C4H9NO2 (C2/c): calculated and measured properties

Volume
- calculated, r²SCAN+rVV10: 8.04 Å³/atom
- lab: 8.67 Å³/atom (100 K, diffraction)